Computed values

Q: What does GGA-PBEsol give for rock-salt KCl (at 4 GPa)?
A: The hole mass (harmonic mean over directions) is 1.290 m_e, the shear modulus (Hill average) is 12.46 GPa, the Young's modulus (Hill average) is 33.59 GPa, the elastic constant C11 is 89.82 GPa and the elastic constant C12 is 10.54 GPa.
Experimentally, KCl (NaCl structure, Fm-3m) at ambient pressure has a Young's modulus of 24.25 GPa (polycrystal, 298 K, Voigt-Reuss-Hill average of single-crystal constants, from single-crystal elastic constants). Experimentally, KCl (NaCl type, Fm-3m) at ambient pressure has a C11 of 40 GPa (single crystal). Experimentally, KCl (cubic, Fm-3m) at ambient pressure has a C12 of 7.11 GPa (single crystal, 298 K). Experimentally, KCl (sylvite, Fm-3m) at ambient pressure has a shear modulus of 9.4 GPa (298 K, isotropic average).

Task: estimate the GGA-PBEsol result for NbTa2 [P-3m1] (on the lattice of NbMo2).
Answer: resistivity times mean free path, ρλ (in the basal plane) 4.630 10⁻¹⁶ Ω m² and resistivity times mean free path, ρλ (along c) 4.928 10⁻¹⁶ Ω m²

Task: estimate the GGA-PBEsol result for PdK2C2 [P-3m1] (+1.5% uniaxial strain along [0001], other dimensions held).
Answer: mean distance to the nearest neighbour 2.109 Å, shortest distance from Pd to its first shell of neighbours 2.013 Å and longest distance from Pd to its first shell of neighbours 2.013 Å

Task: estimate the GGA-PBE result for Al4Cu [I4/mmm].
Answer: volume 15 Å³ per atom

Q: What does GGA-PBEsol give for Bi2Tl2Te3Se [Cm]?
A: The mean distance from Se to its 6 nearest neighbours is 3.090 Å and the mean distance from Te to its 6 nearest neighbours is 3.233 Å.

Q: What does GGA-PBEsol give for YKS2 [R-3m]?
A: The volume is 25 Å³ per atom.
When it is measured, the volume is 25.54 Å³/atom (293 K, diffraction).

Task: estimate the CHGNet 0.3.0 (machine-learned potential) result for ZrP2 [P6/mmm].
Answer: volume 16 Å³ per atom
Experimentally, ZrP2 (Pnma) has a volume of 16.69 Å³/atom (diffraction).

Q: What does HSE give for AlBP2 [P3m1]?
A: The computed band gap is 1.1 eV.

Q: What does GGA-PBEsol give for 4H-Ag (-1.5% biaxial strain in the (0001) plane)?
A: The lattice constant a is 2.811 Å, the lattice constant c is 9.555 Å, the density is 10.96 g/cm³, the mean distance to the nearest neighbour is 2.811 Å, the shortest distance from Ag to its first shell of neighbours is 2.811 Å and the longest distance from Ag to its first shell of neighbours is 2.888 Å.
In the lab, unstrained Ag (P63/mmc) shows a = 2.886, c = 10 Å (diffraction). In the lab, unstrained Ag (phase not stated) shows a density of 10.611 g/cm³ (100 K).

Q: What does MACE-MPA-0 (machine-learned potential) give for Mo3TaN4 [P-6m2]?
A: The volume is 10 Å³ per atom.

Task: estimate the GGA-PBE result for rock-salt ScN [Fm-3m].
Answer: volume 12 Å³ per atom
As measured, it has a volume of 10.94 Å³/atom (diffraction).

Task: estimate the PET-OMAD-S (machine-learned potential) result for zinc-blende InP [F-43m] (-1.5% biaxial strain in the (111) plane).
Answer: volume 25 Å³ per atom
When unstrained InP (F-43m) is measured, the volume is 25.03 Å³/atom (diffraction).

Task: estimate the GGA-PBEsol result for BN [F-43m] (-3% biaxial strain in the (110) plane, other dimensions held).
Answer: mean electron effective mass 0.38 electron masses

Task: estimate the r²SCAN result for Ni2Ga3 [P-3m1].
Answer: formation energy -0.4 eV per atom

Q: What does PBE0@PBE give for diamond cubic Si [Fd-3m] (at 6 GPa)?
A: The computed band gap is 1.6 eV.
As measured, Si (diamond structure, Fd-3m) at ambient pressure has a band gap of 1.1 eV (0 K).

Q: What does PBE+D3(BJ) give for ZnSiN2 [P3m1]?
A: The hole mass (harmonic mean over directions) is 0.693 m_e, the shear modulus (Hill average) is 91.83 GPa, the Young's modulus (Hill average) is 234.6 GPa, the elastic constant C11 is 307.6 GPa and the elastic constant C12 is 116.5 GPa.